Simulation summary

Calculations on tetragonal NbNiSi [P4/nmm] with DFT-LDA yield an atomic volume of 13 Å³ per atom.
Calculations on rhombohedral SbAsN₆ [R3] with r2SCAN-L yield an atomic volume of 12 Å³ per atom.
With HSE06 hybrid DFT, we obtain for monoclinic Au₂HgGeS₂Se₂ [C2] (remark: doubtful) a directional harmonic mean hole mass ⟨1/mh*⟩⁻¹ of 1.281 mₑ.
With DFT-LDA, we obtain for tetragonal SrIr₂In₂ [I4/mmm] a density of electronic states g(E) within roughly 0.2 eV on either side of the Fermi level of 0.451 states/eV per atom.
Measurements on HgS (F-43m) find a volume of 25.05 Å³/atom (diffraction). With r2SCAN meta-GGA, we obtain for tetragonal mercury sulfide [P4₂/mnm] an atomic volume of 27 Å³ per atom.
Calculations on W2Se3Te [P3m1] (-1.5% biaxial strain in the (0001) plane) with r2SCAN+rVV10 (remark: without LO-TO splitting) yield a top zone-centre optical mode of 308 1/cm.
Calculations on WGe2 [I4/mmm] (+2% biaxial strain in the (001) plane, other dimensions held) with OFR2 yield a theoretical band gap of 0.0 eV.
Calculations on orthorhombic YScN₂ [Pmmn] with r2SCAN meta-GGA yield a cell length a of 3.318 Å, a length of lattice vector b of 4.735 Å, a c lattice constant of 6.663 Å, a volumetric mass density of 5.136 g/cm³, an avg. NN distance rNN of 2.305 Å and a minimum distance from Sc to its nearest neighbors of 2.267 Å.